1. intermetallic CaY5Zn6 in Cmmm: r2SCAN average volume per atom 22.8 Å³/atom
2. Ba2InIrO6 (barium indium iridium oxide) in Fm-3m: r2SCAN average volume per atom 13.9 Å³/atom [measured: Ba2InIrO6 (P-3m1): volume = 14.56 Å³/atom (diffraction)]
3. K5CoPoO2 in P4/mmm: r2SCAN+rVV10 average volume per atom 28.8 Å³/atom
4. ScIr3Si7 in R-3c: r2SCAN average volume per atom 14.8 Å³/atom [measured: volume = 14.70 Å³/atom (diffraction)]